Calculations on TmCuS₂ [Pnma] with r²SCAN yield a volume of 19.9 Å³ per atom. Measurements on it find a volume of 20.40 Å³/atom (diffraction).
Calculations on Y₂MnIr₃ [P6₃/mmc] with r²SCAN yield a largest atomic moment of 3.48 μB, a magnetisation of 0.00 T, a size of the spin polarisation at Fermi level of 0.00 % and a lead of parallel spins over the best other order of -85 meV per magnetic atom.
Calculations on CaGeSe2 [Pm] (start: r²SCAN) with G₀W₀@r2SCAN yield a least direct gap by G0W0 from r2SCAN of 1.25 eV and an excess of the least direct gap over the band gap by G0W0 from r2SCAN of 0.00 eV.
Calculations on Pd₇Au₅ [C2/m] with r²SCAN yield a magnetic moment of 0.00 μB per atom.
With r2SCAN+rVV10, we obtain for Cu₃Ta₁₄S₂₄ [P1] a calculated band gap of 0.00 eV.
Calculations on β-GeS2 [P21/c] with HSE06 yield a calculated band gap of 3.47 eV. As measured, GeS2 (phase not stated) has a band gap of 3.4 eV.
With r²SCAN, we obtain for Ni2MnGe [I4/mmm] a formation energy of -0.29 eV per atom.
Calculations on Y₂Pt₇Ga₁₂ [P-6] with r²SCAN yield a density of 11.14 g/cm³, an energy above competing phases of 33 meV/atom, a cohesive energy of 4.69 eV/atom and a states at Fermi level of 0.20 per eV per atom.